arsenous acid in R-3, no. 148 by DFT-r2SCAN → atomic volume 11 A^3/atom
lanthanum monoiodide in R-3m, no. 166 by r2SCAN+rVV10 → formation energy per atom -1.2 eV per atom
BiSc2As in P6_3/mmc, no. 194 by DFT-r2SCAN → line resistivity at 8 nm linewidth and 300 K (square cross-section, r2SCAN) 56.6 micro-ohm cm
Ni2SbTe2 in P6_3/mmc, no. 194 by r2SCAN+rVV10, from the optical spectrum → ħω_p (Drude) 3.65 eV
Zn7Ga2H2Te9 in Amm2 by DFT-r2SCAN → net magnetization 0.0 μ_B/atom
CeLiBr5 in I-4, no. 82 by r2SCAN+rVV10 → ρ_calc 4.08 g/cm3, E_coh 3.61 eV per atom
HfCaTl2S4 in C2/c, no. 15 by r2SCAN+rVV10, averaged at 300 K → mean hole effective mass m_h* 0.34 mₑ
Sr3Ca in Pm-3m by isotropic Eliashberg theory in PBEsol → superconducting transition temperature from isotropic Eliashberg theory 0.0 K
K2HCl in P4/mmm, no. 123, temperature: 600, doping: 21 by a relaxation time of 10 fs in r2SCAN with spin-orbit coupling → n-type PF_max (600 K, τ = 10 fs) 29.3 μW/(cm K²), maximum p-type power factor at 600 K (τ = 10 fs) 28.8 μW/(cm K²)
PbY3C in Pm-3m, no. 221 by DFT-r2SCAN → computed E_gap 0.0 eV
Lu3B2N2 in R-3m, no. 166 by DFT-r2SCAN → integrated solar absorptance A_sol of an optically flat surface 65 %, −ε′/ε″ (633 nm) 0.00, optical reflectance for 633 nm light 31 %, visible light transmission (VLT) at 10 nm film thickness 46 %
CrInO3 in Pnma, no. 62 by r2SCAN+U, averaged at 300 K → mean hole effective mass m_h* 3.50 mₑ
RuOsGe3 in Pnc2 by r2SCAN+rVV10 → ρ_calc 11.15 g/cm3, decomposition energy ΔE_d (compound minus competing phases) -7 meV atom⁻¹, E_coh 5.71 eV per atom
AlGaPt2Ta2 in P-4m2, no. 115 by DFT-r2SCAN → atomic volume 18 A^3/atom
NCl3 in P63 by optB86b-vdW → computed E_gap 2.1 eV
KLaO2 in R-3m by PBEsol, harmonic → lowest zone-centre optic phonon wavenumber calculated with PBEsol (negative when imaginary) 88 cm-1, PBEsol wavenumber of the highest mode at q = 0 with no LO-TO correction 412 cm-1, PBEsol frequency of the softest cell-doubling mode (negative values denote imaginary modes) 43 cm-1, GGA-PBEsol frequency of the leading phonon instability (negative, 0 if absent) 0 cm-1, highest phonon frequency calculated with PBEsol 483 cm-1, average phonon frequency (PBEsol) 213 cm-1
Tl5K6Rb4Cl15 in P4/mmm, no. 123 by DFT-HSE06 → computed minimum direct band gap 4.95 eV, computed energy gap including spin-orbit interaction 4.14 eV
Ag2AlBS4 in P2221 by DFT-r2SCAN → atomic volume 19 A^3/atom
selenium dioxide in P2_12_12_1, no. 19 by r2SCAN+rVV10 → atomic volume 14 A^3/atom [expt.: SeO2 (P42/mbc): volume 14.75 Å³/atom (286 K, diffraction)]
MgPd2Sn in Fm-3m, wavelength: 633, thickness: 10 by DFT-PBE → minimum plasma energy over polarizations 7.14 eV, spectral width of the transparent region above the lowest plasmon frequency 0.00 eV, optical reflectance for 633 nm light 40 %, −ε′/ε″ (633 nm) 0.53, perceptual lightness L* 59, a* value 9
AlScSb2O6 in P2_1/c, no. 14 by r2SCAN+rVV10 → formation energy per atom -2.3 eV per atom
Pd2Ni4Sc2B in P4/mmm, no. 123 by DFT-r2SCAN → net magnetization 0.0 μ_B/atom
NbCO4 in Cmm2 by r2SCAN+D4 → formation energy per atom -2.2 eV per atom
ReMoB2 in Amm2, no. 38 by DFT-r2SCAN → formation energy per atom -0.3 eV per atom
InTi2Li in I4/mmm, no. 139 by DFT-r2SCAN → formation energy per atom -0.1 eV per atom
Ag3TeI in Pmmn by r2SCAN+rVV10 → atomic volume 31 A^3/atom
ScHO in P2_1/c, no. 14 by DFT-HSE06 → computed E_gap 4.8 eV
VTiB4 in Immm, no. 71 by DFT-r2SCAN → net magnetization 0.0 μ_B/atom
CdK6O4 in P6_3mc, no. 186 by an optimally tuned hybrid with spin-orbit coupling → computed E_gap 4.0 eV
FeNi2LiO6 in R3, no. 146 by r2SCAN+U → atomic volume 9 A^3/atom
BeAs in P2_1/m, no. 11 by DFT-r2SCAN → net magnetization 0.0 μ_B/atom
InCa2Te2I3 in P3m1, no. 156 by r2SCAN+rVV10 → formation energy per atom -1.4 eV per atom